TPSS run on B1-MoN (Fm-3m, no. 225) finished: volume = 10.2 Å³/atom; vs lab value: MoN (P63mc): volume 10.01 Å³/atom (diffraction)